First-principles data

We ran DFT-LDA on Mg2Sc2RhAg3 (space group I4/mmm, no. 139) and found that its computed bandgap energy is 0.00 eV.
When Y4SnSbSe2 (space group P2/m, no. 10) is calculated with vdW-DF2, the computed bandgap energy is 0.00 eV.
When a (110) film of KNa2P (about 8 Å thick (on the ordered crystal's own axes), with Ag for the outermost Na) is calculated with HSE06 hybrid DFT, the computed bandgap energy is 0.00 eV.
We ran HSE06 hybrid DFT on the (1 1 0) surface plane of Ta2WCu (space group P4/mmm, no. 123) (film thickness 6.9 Å) and found that its computed bandgap energy is 0.00 eV.
When a sheet of TaTe2 (space group R3m) (1 layer) is calculated with HSE06+D3(BJ), the computed bandgap energy is 0.00 eV. When bulk TaTe2 (C2/m) is measured, the band gap is 0 eV (metallic, no gap).
We ran r2SCAN meta-GGA on the (11-20) surface plane of ordered Hf0.75Ti0.25P (space group P3m1, no. 156) (film thickness 3.6 Å) and found that its computed bandgap energy is 0.00 eV.
When the (0 1 0) surface plane of ordered Sr0.5Ca0.5O2 (space group C2/m, no. 12) (film thickness 9.5 Å) is calculated with vdW-DF3-opt1, the computed bandgap energy is 2.09 eV.
We ran DFT-LDA on the (1 0 0) surface plane of BaMg2O3 (space group Immm, no. 71) (film thickness 3.5 Å) and found that its computed bandgap energy is 2.42 eV.
We ran HSE06 hybrid DFT on Zn4Al3 (space group P6_3/m, no. 176) and found that its computed bandgap energy is 0.00 eV.
We ran PBEsol+DMFT on the (1 1 0) surface plane of CoNi3 (space group P4/mmm, no. 123) (film thickness 5.2 Å) and found that its computed bandgap energy is 0.00 eV.
We ran HSE06+D3(BJ) on W2ReS4Se2 (space group Cm, no. 8) and found that its computed bandgap energy is 0.00 eV.
When a (010) film of Hg3ZnS4 (about 8 Å thick (on the ordered crystal's own axes), with Se for the outermost S) is calculated with HSE06 hybrid DFT, the computed bandgap energy is 1.80 eV.